Calculated properties

Cd5CuPd6(112) (space group Immm, No. 71) / r2SCAN / workfunction 4.3 eV
LaB3O6 (space group C2/c, No. 15) / r2SCAN / volume 11 Å³ per atom [measured: volume 10.53 Å³/atom (diffraction)]
ZrScN (space group I-4m2, No. 119) / r2SCAN / volume 16 Å³ per atom
CrFeBeO4 (space group Pnma, No. 62) / r2SCAN+U / ΔH_f -2.3 eV per atom
LaSi2N3 (space group P2_1/c, No. 14), ISPIN = 1 / r2SCAN / ρ 4.72 g cm⁻³ / cohesive energy (E_coh) 5.97 eV per atom
VNb2S4 (space group Pmma, No. 51) / r2SCAN+rVV10 / bulk modulus 108 GPa
GaCo3V3Ge2 (space group P-62m, No. 189) / r2SCAN / volume 13 Å³ per atom
LaTi3O6 (space group P21/c) / r2SCAN+U / volume 12 Å³ per atom